Simulation summary

At the PET-MAD-S 1.6 (machine-learned potential) level, V₃Bi₂ (space group R3̄m) shows an atomic volume of 19.4 Å^3/atom.
At the DFT (r2SCAN) level, InAlN₂ (space group Pmn2₁) shows an atomic volume of 12.7 Å^3/atom.
According to MACE-MPA-0 (machine-learned potential), PbGeO₄ (space group Pmn2₁) has an atomic volume of 12.2 Å^3/atom.
According to DFT (PBE), BaYbPBr (space group R3m) has an atomic volume of 32.1 Å^3/atom.
According to DFT (PBE), CoNiSi₄ (space group P4/mmm) has an atomic volume of 13.0 Å^3/atom.
According to MACE-MPA-0 (machine-learned potential), WMoSi₄ (space group C2/m) has an atomic volume of 13.5 Å^3/atom.
According to DFT-LDA, PdPtSiGe (space group Pmc2₁) has an atomic volume of 15.2 Å^3/atom.
At the DFT (PBEsol) level, Tl₂Ga₂SeS₃ (space group Pma2) shows an atomic volume of 23.5 Å^3/atom.
At the DFT (PBEsol) level, Al₄TaNb₃O₁₆ (space group Immm) shows an atomic volume of 10.3 Å^3/atom.
At the PET-MAD-S 1.6 (machine-learned potential) level, hafnium titanate (space group C2/m) shows an atomic volume of 12.8 Å^3/atom.
At the PET-OMAD-S (machine-learned potential) level, SnGeS₃Se (space group C2/m) shows an atomic volume of 21.6 Å^3/atom.
According to DFT-LDA, CsKCl2 (space group P4/mmm) has an atomic volume of 28.2 Å^3/atom.
According to DFT (PBE), K₂NaCl₃ (space group I4/mmm) has an atomic volume of 29.6 Å^3/atom.
According to DFT (PBEsol), defect stannite zinc thiogallate has an atomic volume of 20.3 Å^3/atom.
At the DFT (PBE) level, GaAl2As3 (space group I-4m2) shows an atomic volume of 23.7 Å^3/atom.
At the DFT (PBE) level, LiZn₃ (space group P6₃/mmc) shows an atomic volume of 14.5 Å^3/atom.
At the PET-OMat-S (machine-learned potential) level, chalcopyrite zinc tin phosphide (space group I4̄2d) shows an atomic volume of 23.2 Å^3/atom.
At the GFN1-xTB (tight binding) level, GaAl2P3 (space group Imm2) shows an atomic volume of 21.7 Å^3/atom.
At the DFT (PBEsol) level, Pb₃Zr₂TiO₉ (space group P3m1) shows an atomic volume of 13.7 Å^3/atom.
According to PET-OMat-S (machine-learned potential), Hf₃Ru₃BiAsP (space group P6̄) has an atomic volume of 17.4 Å^3/atom.
According to PET-OMAD-S (machine-learned potential), MoRuAl₄ (space group Cmmm) has an atomic volume of 14.3 Å^3/atom.
At the rev-vdW-DF2 level, SnGeS₄ (space group I4₁/a) shows an atomic volume of 24.3 Å^3/atom.
At the PET-OMAD-S (machine-learned potential) level, zinc-blende SiGe shows an atomic volume of 21.2 Å^3/atom.
According to DFT (PBEsol), HfZr₂Ti₅N₄ (space group Amm2) has an atomic volume of 13.3 Å^3/atom.
At the DFT-LDA level, omega-phase titanium shows an atomic volume of 15.9 Å^3/atom. As measured, Ti (P63/mmc) has a volume of 17.66 Å³/atom (diffraction).
At the DFT (PBE) level, Si2N2O (space group Cmc21) shows an atomic volume of 12.2 Å^3/atom. Measurements on Si2N2O (Cmc21) find a volume of 11.76 Å³/atom (diffraction).
According to DFT (PBEsol), silver (space group Cmcm) has an atomic volume of 16.7 Å^3/atom. As measured, Ag (Fm-3m) has a volume of 17.06 Å³/atom (diffraction).
According to DFT (PBEsol), BaNiS2 (space group P4/nmm) has an atomic volume of 20.8 Å^3/atom. When it is measured, the volume is 21.82 Å³/atom (diffraction).
At the DFT (PBE) level, rhombohedral germanium selenide shows an atomic volume of 23.6 Å^3/atom. As measured, GeSe (Pnma) has a volume of 22.57 Å³/atom (diffraction).
At the PBE+D3(BJ) level, selenium disulfide (space group C2) (remark: doubtful) shows an atomic volume of 23.3 Å^3/atom.
According to DFT (PBE), Cd₂TeSe (space group P4̄m2) has an atomic volume of 32.9 Å^3/atom.
According to MACE-MPA-0 (machine-learned potential), Mg₉ZnCd₂O₁₂ (space group C2/m) has an atomic volume of 10.4 Å^3/atom.